Calculated properties

KNa2ZnH5 (Immm, No. 71) ((001) plane strained biaxially by -1.5%) was studied in DFT (PBEsol), where its E_strained − E_unstrained equals 1.318 meV atom⁻¹ and its direction-averaged in-plane stress σip (positive for tension) equals -1.136 GPa.
MgCaScIn (F-43m) was studied in PET-OMAD-S (machine-learned potential), where its bulk elastic modulus equals 45 GPa.
Within AM05, LiAg2Si (Fm-3m) (remark: without LO-TO splitting) is found to have a highest-frequency Γ mode without LO–TO splitting of 363 cm⁻¹.
Tl2PdClBr3 (Amm2, No. 38) was studied in MACE-MPA-0 (machine-learned potential), where its formation energy equals -0.85 eV/atom.
Within SOGGA, Sr2H3Br (P-3m1, No. 164) is found to have an elastic-constant Debye temperature TD of 317.1 K.
BaSr2ZnSi2O8 (P-3m1) was studied in vdW-DF3-opt2, where its bulk elastic modulus equals 110 GPa.
Within DFT (PBEsol), TiTaRu2 (Cmcm, No. 63) is found to have a bulk elastic modulus of 253 GPa.
CsPbSb (R3m, No. 160) was studied in HSE06 hybrid DFT (remark: doubtful: it includes the strain energy of another functional's geometry), where its formation energy equals -0.35 eV/atom.
When GaN (F-43m) is measured, the band gap is 3.3 eV (cubic). zinc-blende gallium nitride (F-43m, No. 216) was studied in HSE06 hybrid DFT, where its computed electronic band gap equals 3.00 eV.
LaTeF (R-3m, No. 166) was studied in LAK (remark: doubtful: it includes the strain energy of another functional's geometry), where its formation energy equals -2.97 eV/atom.
Within HSE06 hybrid DFT, KNa4CuO2Se (P4/mmm, No. 123) (+3% axial strain in the [001] direction) is found to have a computed electronic band gap of 2.69 eV.
Within DFT (PBEsol), Mg2HgZn5S8 (P3m1, No. 156) is found to have a V/N of 20.7 A^3/atom.
Within SCAN+rVV10, LaYAgAl (P4mm, No. 99) is found to have a V/N of 25.1 A^3/atom.
BaSr2In4O9 (R32) was studied in MGGAC (remark: doubtful), where its hole eff. mass (directional harmonic avg.) equals 1.915 mₑ.
TaAu6Al (P4/mmm, No. 123) was studied in PET-OMat-S (machine-learned potential) (remark: without LO-TO splitting), where its highest-frequency Γ mode without LO–TO splitting equals 215 cm⁻¹.
LaCu2Au (P4/mmm, No. 123) was studied in DFT-LDA, where its density of electronic states g(E) within roughly 0.2 eV on either side of the Fermi level equals 0.616 states/eV per atom and its mean magnitude of the group velocity on the Fermi surface equals 4.640 10⁵ m/s.
Within DFT-LDA, InAl3P2Sb2 (Amm2, No. 38) is found to have a formation energy of -0.25 eV/atom.
NaCdP (P6_3/mmc, No. 194) was studied in DFT (PBEsol), where its bulk elastic modulus equals 36 GPa.
Ge2SiC (P-4m2, No. 115) (+1.5% axial strain in the [110] direction) was studied in DFT (PBEsol), where its density of electronic states g(E) within roughly 0.2 eV on either side of the Fermi level equals 0.066 states/eV per atom, its E_strained − E_unstrained equals 1.637 meV atom⁻¹ and its uniaxial stress (+ tensile, − compressive) equals 2.221 GPa.
GeSn2Se2Te (P3m1, No. 156) was studied in optB86b-vdW (remark: doubtful), where its hole eff. mass (directional harmonic avg.) equals 0.272 mₑ.
In the lab, unstrained OsB2 (Pmmn) shows a band gap of 0 eV (a metal, no gap). Within rMS-RPBEl, orthorhombic OsB2 (Pmmn) (+2% biaxial strain in the (001) plane, other dimensions held) is found to have a computed electronic band gap of 0.00 eV.
YScCu2O2Te2 (P4mm, No. 99) was studied in DFT (PBEsol), where its V/N equals 17.2 A^3/atom.
Within r2SCAN meta-GGA, Cd2HgZnSe3S (Pmm2, No. 25) is found to have a V/N of 26.4 A^3/atom.
RbPbSbCl6 (P312, No. 149) was studied in HSE06 hybrid DFT, where its computed electronic band gap equals 3.84 eV.